ordered SnS0.2Se0.4Te0.4 (space group #160) by PET-OMAD-S (machine-learned potential) -> volume 27.5 Å³/atom
Co8AgPd (space group C2/m) by MACE-MPA-0 (machine-learned potential) -> volume 12.2 Å³/atom
C2HgN2S2 (space group #12), P = 2 GPa by optPBE-vdW -> volume 18.6 Å³/atom; vs measured: C2HgN2S2 (C2/m) at ambient pressure: volume = 20.12 Å³/atom (diffraction)
Ba2ScLiO4 (space group #123) by r²SCAN+D3(BJ)-ATM -> volume 16.8 Å³/atom
Ir2Al3 (space group #139) by HSEsol -> volume 13.6 Å³/atom
Li4HgSb2 (space group #166) by PET-OMAD-S+D3(BJ) (machine-learned potential) -> volume 23.1 Å³/atom
Zr4Ti2O3 (space group #12) by DFT (r2SCAN) -> volume 14.8 Å³/atom
ordered Cd0.5Hg0.25Zn0.25Te (space group #160) by PET-MAD-S 1.6 (machine-learned potential) -> volume 33.6 Å³/atom
NaRhSSe (space group #160) by DFT (r2SCAN) -> volume 19.2 Å³/atom
Co2MnAl (space group #123) by hybrid DFT (HSE06) (remark: doubtful) -> volume 12.7 Å³/atom
1T-NbSe2 (space group P-3m1), -0.75% uniaxial strain along [1-100] by GFN1-xTB (tight binding) -> volume 17.2 Å³/atom; vs measured: unstrained NbSe2 (P-6m2): volume = 21.56 Å³/atom (diffraction)
ScHf2Pt3 (space group #123) by HISS -> volume 18.5 Å³/atom
AgInSe2 (space group #166) by DFT (PBEsol) -> volume 21.7 Å³/atom; vs measured: AgInSe2 (I-42d): volume = 27.00 Å³/atom (diffraction)
PdNiGe (space group #129), uniaxial [001] strain of -0.5% by r²SCAN+rVV10 -> volume 13.3 Å³/atom
Sc2RuPt (space group #123) by hybrid DFT (HSE06) -> volume 16.8 Å³/atom
Ca2SnO4 (space group #62) by rigid-ion Morse (force field) -> volume 15.4 Å³/atom; vs measured: Ca2SnO4 (Pbam): volume = 13.02 Å³/atom (diffraction)
ordered Cd0.2Zn0.8Se0.2Te0.8 (space group #160) by DFT (PBEsol) -> volume 28.0 Å³/atom
AgHS (space group Aem2), -1.5% biaxial strain in the (100) plane by HSE06+D3 -> volume 19.0 Å³/atom
ordered ZnGe0.5Si0.5P2 (space group #82) by DFT (r2SCAN) -> volume 19.4 Å³/atom
Fe3Al (space group #225), (111) plane strained biaxially by +2.4% by LAK -> volume 13.3 Å³/atom
Hf3AuAl3Si2 (space group #189) by rVV10 -> volume 17.3 Å³/atom
ordered Mg0.5Cd0.5S (space group #115), (001) plane strained biaxially by -3.6% by PBEsol+D3(BJ) -> volume 22.8 Å³/atom
Cu2TlAlSeS3 (space group #1) by hybrid DFT (HSE06) -> volume 21.2 Å³/atom
SrAl2Si2O8 (space group P-3) by hybrid DFT (HSE06) -> volume 13.7 Å³/atom
Zr3PtAl3Si2 (space group P-62m) by HSE12s+SOC -> volume 16.9 Å³/atom
MgGeSe2 (space group #164) by hybrid DFT (HSE06) -> volume 21.8 Å³/atom
ordered Ba0.5Sr1.5MgAs2 (space group #8), uniaxial [001] strain of -0.75% by DFT (PBEsol) -> volume 28.9 Å³/atom
PtSeSO8 (space group #8), (010) plane strained biaxially by -0.8% by rVV10 -> volume 13.8 Å³/atom
InGa5As3Sb3 (space group P3m1), +0.8% biaxial strain in the (0001) plane by hybrid DFT (HSE06) -> volume 27.1 Å³/atom
KTlGeCl6 (space group #216) by LDA+SOC -> volume 23.1 Å³/atom
Rb2CsKAg4S4 (space group C2/m), -1% biaxial strain in the (100) plane by DFT (PBEsol) -> volume 26.0 Å³/atom
Ru2AlSi (space group #225) by DFT-LDA -> volume 12.4 Å³/atom